Computed values

At the GGA-PBE level, cubic SrF2 [Fm-3m] shows a volume of 17 Å³/atom. Experiment gives it a volume of 15.54 Å³/atom (diffraction).

At the rev-vdW-DF2 level, rock salt titanium nitride [Fm$\bar{3}$m] shows a volume of 9 Å³/atom. Measurements on it find a volume of 9.51 Å³/atom (diffraction).